* Fe1 Nb1 O4 in Pmmn: r²SCAN+U volume per atom 11.1 Å^3/atom [experiment: Fe1 Nb1 O4 (P2/c): volume 10.82 Å³/atom (diffraction)]
* Ga5Se6 in P-3: HSE06 hybrid DFT volume per atom 26.7 Å^3/atom
* O29 Sc6 Si10 in C2: r2SCAN meta-GGA volume per atom 11.5 Å^3/atom
* As1 Hg1 in P3̄m1: r²SCAN+rVV10 volume per atom 26.8 Å^3/atom
* C2 Mo1 Sc1 in P6₃/mmc: r2SCAN meta-GGA volume per atom 11.1 Å^3/atom
* Bi1 Cs3 Te3 in Cmce, spin-paired calculation: r²SCAN+rVV10 volume per atom 51.6 Å^3/atom
* As6 Be2 Zn7 in P1̄: r2SCAN meta-GGA volume per atom 19.0 Å^3/atom
* Hf3Ni3AlGeAs in C2221: r2SCAN meta-GGA volume per atom 16.6 Å^3/atom
* Ir1 Li1 Se2 in P3̄m1: r²SCAN+rVV10 volume per atom 17.8 Å^3/atom
* Co2 Ge2 H3 La3 O1 in Imm2: r2SCAN meta-GGA volume per atom 16.4 Å^3/atom
* BaCu14O8 in C2/c: r²SCAN+U volume per atom 14.2 Å^3/atom
* B2 Hf1 O5 in P2₁/c: HSE06 hybrid DFT volume per atom 8.5 Å^3/atom